According to evGW0 from r2SCAN, monoclinic hafnium oxide has a minimum direct band gap (evGW0) of 6.53 eV. Measurements on HfO2 (P21/c) find a smallest direct gap of 5.61 eV (monoclinic, powder, 300 K, diffuse reflectance).
At the evGW0 from r2SCAN level, Na₇Al₂Sb₅ in P2₁/m shows a minimum direct band gap (evGW0) of 1.31 eV.
At the evGW0 from r2SCAN level, AgZn₂BO₄ in I-42m shows a minimum direct band gap (evGW0) of 3.80 eV.
At the evGW0 from r2SCAN level, SbTe₂F₆ in P-1 shows a minimum direct band gap (evGW0) of 2.70 eV.
At the evGW0 from r2SCAN level, double perovskite Ba₂YSbO₆ shows a minimum direct band gap (evGW0) of 6.69 eV.
According to evGW0 from r2SCAN, Ba₅Sb₂O₂ in P4/mmm has a minimum direct band gap (evGW0) of 1.36 eV.
At the evGW0 from r2SCAN level, MgHg₂Se₃ in Imm2 shows a minimum direct band gap (evGW0) of 1.16 eV.
According to evGW0 from r2SCAN, MgBe2P2 in P-3m1 has a minimum direct band gap (evGW0) of 3.83 eV.
At the evGW0 from r2SCAN level, SrAg₂SiS₄ in I222 shows a minimum direct band gap (evGW0) of 2.64 eV.
At the evGW0 from r2SCAN level, HfZrO4 in P-1 shows a minimum direct band gap (evGW0) of 6.10 eV.
At the evGW0 from r2SCAN level, Bi₂W₃O₁₀(TeO₃)₂ in C2/c shows a minimum direct band gap (evGW0) of 4.81 eV.
At the evGW0 from r2SCAN level, GeSiS4 in I-4 shows a minimum direct band gap (evGW0) of 4.59 eV.
At the evGW0 from r2SCAN level, ordered GaSb₀.₅P₀.₅ in I-42d shows a minimum direct band gap (evGW0) of 1.68 eV.
According to evGW0 from r2SCAN, CdInAsS in R3m has a minimum direct band gap (evGW0) of 1.09 eV.
At the evGW0 from r2SCAN level, Ta₃O₆N in Cm shows a minimum direct band gap (evGW0) of 4.18 eV.
At the evGW0 from r2SCAN level, LiLa(CN2)2 in P21/m shows a minimum direct band gap (evGW0) of 5.66 eV.
At the evGW0 from r2SCAN level, Ag₂MgSiS₄ in Pc shows a minimum direct band gap (evGW0) of 3.78 eV.
At the evGW0 from r2SCAN level, Bi₃VO₇ in P-1 shows a minimum direct band gap (evGW0) of 4.68 eV.
At the evGW0 from r2SCAN level, La2Sn2O7 in Fd-3m shows a minimum direct band gap (evGW0) of 5.16 eV. Experiment gives La2Sn2O7 (Fd-3m) a band gap of 4.5 eV (pyrochlore).
According to evGW0 from r2SCAN, AlGeSe in R-3m has a minimum direct band gap (evGW0) of 1.76 eV.
According to evGW0 from r2SCAN, AgInS2 in Pna21 has a minimum direct band gap (evGW0) of 1.81 eV. In experiments on AgInS2 (Pna21), the band gap is 1.98 eV (300 K, polarized electroreflectance).
At the evGW0 from r2SCAN level, Sb2Te2S in R-3m shows a minimum direct band gap (evGW0) of 0.51 eV.
According to evGW0 from r2SCAN, BiScO4 in P2/c has a minimum direct band gap (evGW0) of 2.96 eV.
According to evGW0 from r2SCAN, Na₄Sn₂Si₃O₁₂ in R-3c has a minimum direct band gap (evGW0) of 7.00 eV.